Simulation summary

| Crystal | Space group | System | measured | Functional | Remark | Result |
|---|---|---|---|---|---|---|
| Zr6RhBi2 | P-62m | Ge substituting for Bi, 1 in 6 | - | r2SCAN+rVV10 | - | substitutional energy -0.66 eV |
| K₂NiF₆ | Fm-3m, cubic | neutral vacancy on the F sublattice (V_{F}), relative to the pure elements, supercell of 36 atoms | - | LDA | doubtful: it includes the strain energy of another functional's geometry | defect formation energy 2.57 eV |
| Hf₂ZrC₃ | P-3m1, trigonal | neutral vacancy on the Zr sublattice (V_{Zr}), 36-site supercell | - | HISS | - | density of states within about 0.4 eV of the Fermi energy 0.223 states/eV per atom |
| Pd₃Au₄(010) surface | Immm, orthorhombic | 7.9 Å slab | - | PBEsol | - | theoretical electronic band gap 0.00 eV |
| ZrRhAs | F-43m | neutral Rh interstitial, 24-atom cell | - | PBEsol | doubtful | theoretical largest eigenvalue gap in the neighborhood of the Fermi level 0.384 eV |
| ordered YSe₀.₇₅S₀.₂₅ | Pm-3m, cubic | neutral S on the Se site (S_{Se}), relative to the pure elements, supercell of 32 atoms | - | MS1 | doubtful: it includes the strain energy of another functional's geometry | defect formation energy -0.60 eV |
| ordered Mg₀.₅Cd₀.₅S(010) surface | Cm, monoclinic | 6.1 Å slab | - | HSE06 | - | ionization potential 6.66 eV |
| Ta₃WRu₂(001) surface | Imma, orthorhombic | 6.7 Å slab | - | HSE06 | doubtful: it includes the strain energy of another functional's geometry | surface energy γ 3.29 J m-2 |
| BaCu8P4 | P-1 | (100) surface, 15.1 Å film | - | PBEsol | - | density of states within about 0.2 eV of the Fermi energy 0.345 states/eV per atom |
| Y6CuSe3S2 | C2/m | - | - | PET-OMat-S (machine-learned potential) | - | lowest zone-centre optic mode frequency (negative when imaginary) 90.29 cm-1 |
| Ga5AlP4As2 | Cm | neutral As vacancy, 36-atom cell | - | r2SCAN | - | mean radial displacement of the defect's first coordination shell (positive outward) -0.195 Å; maximum atomic displacement in the host lattice 0.474 Å |
| Ti₂Ru | I4/mmm, tetragonal | vanadium dopant on a Ti site, substitution level 1/18 | - | r2SCAN | - | substitutional energy 0.21 eV |
| ZrNiCuSi₂(100) surface | I-4m2, tetragonal | 3.7 Å slab | - | SCAN+rVV10 | - | E_vac − EF 4.02 eV |
| MnPdTe₂ | R3m, rhombohedral | - | - | r2SCAN+rVV10 | - | mean atomic volume 25.6 Å^3/atom |
| YAgSe₂ | P-3m1, trigonal | - | YAgSe2 (orthorhombic, AgErSe2 type, P212121): density 5.79 g/cm³ (X-ray density) | HSE06 | - | a-axis lattice constant 4.074 Å; c lattice constant 6.746 Å; ρ 6.075 g/cm³; avg. NN distance rNN 2.881 Å; shortest interatomic distance 2.868 Å |
| IrRh₂CoAl₄(11-20) surface | R-3m, rhombohedral | 8.3 Å slab | - | r2SCAN | - | theoretical electronic band gap 0.00 eV |
| Hf3IrAu2Al3 | P31m | neutral Hf-on-Au antisite, 27-atom cell, from the pure elements | - | MACE-MPA-0 (machine-learned potential) | - | defect formation energy 2.97 eV |
| ordered Hf₁.₅Zr₀.₅Rh | P4mm, tetragonal | Ti dopant on a Hf site (Ti_{Hf}) (next to 5 Hf, 4 Rh and 4 Zr), substitution level 1/12 | - | r2SCAN | - | substitutional energy 0.16 eV |
| TaIrRh | P6₃/mmc, hexagonal | neutral Ir on the Ta site (Ir_{Ta}), 36-site supercell | - | r2SCAN | - | mean radial displacement of the defect's first coordination shell (positive outward) 0.005 Å; maximum atomic displacement in the host lattice 0.064 Å |
| AgZnCdGaTe4 | Pm | - | - | PET-MAD-S 1.6 (machine-learned potential) | - | incompressibility 42 GPa |
| MgSn3O4 | - | sheet | - | LDA | doubtful | ionization potential 3.67 eV |
| Ti₂RhNiSb₂(11-20) surface | R3m, rhombohedral | 4.2 Å slab | - | PBEsol+SOC | - | magnetic moment 0.17 μ_B/atom |
| ordered Mg₀.₂₅Zn₀.₇₅S(010) surface | Cm, monoclinic | 5.8 Å slab | - | r2SCAN | - | surface energy γ 0.56 J m-2 |
| MgTi₂C | R3m, rhombohedral | - | - | HSE06 | - | density of states within about 0.2 eV of the Fermi energy 0.447 states/eV per atom; Fermi velocity averaged over the Fermi surface 4.258 10⁵ m/s |
| PbSb2O6-type MnSb₂O₆ | - | Bi dopant on a Sb site (Bi_{Sb}), 25% Bi substitution | MnSb2O6 (P321): band gap 1.78 eV (nanostructure, photoacoustic spectroscopy) | HSE06 | - | theoretical largest eigenvalue gap in the neighborhood of the Fermi level 1.863 eV; theoretical energy separation between the highest filled and lowest empty states 1.863 eV; M_tot per cell 10 μ_B; maximum atom-resolved spin moment 4.537 μ_B |
| CaYPt₄Sn₂ | P-6m2, hexagonal | - | - | PBEsol | without LO-TO splitting | maximum zone-center phonon frequency (no LO-TO splitting) 227 cm-1 |
| Ga₂GeO₅(010) surface | Cmcm, orthorhombic | 9.8 Å slab | - | r2SCAN+D3(BJ) | doubtful: it includes the strain energy of another functional's geometry | surface energy γ 1.38 J m-2 |
| Zr₄CN₃(10-10) surface | P-3m1, trigonal | 13.8 Å slab | - | PBEsol | - | E_vac − EF 3.21 eV |
| CrTiHfN₃(11-20) surface | P3m1, trigonal | 9.2 Å slab | - | HSE06 | not the ground state; doubtful: it includes the strain energy of another functional's geometry | surface energy γ 2.57 J m-2 |
| AuCuSn2 | R-3 | (11-20) surface, 7.3 Å film | - | r2SCAN | - | avg. NN distance rNN 2.601 Å; slab thickness between the outermost nuclei 5.836 Å; shortest interatomic distance 2.468 Å |
| MnFe₂PdNi₂(110) surface | P4/mmm, tetragonal | 5.5 Å slab | - | BEEF-vdW | doubtful: it includes the strain energy of another functional's geometry | surface energy γ 1.81 J m-2 |
| Fe₇Co | Pmmm, orthorhombic | neutral vacancy on the Fe sublattice (V_{Fe}) (site 1 of 5), 32-site supercell | - | r2SCAN | doubtful | M_tot per cell 79.88 μ_B |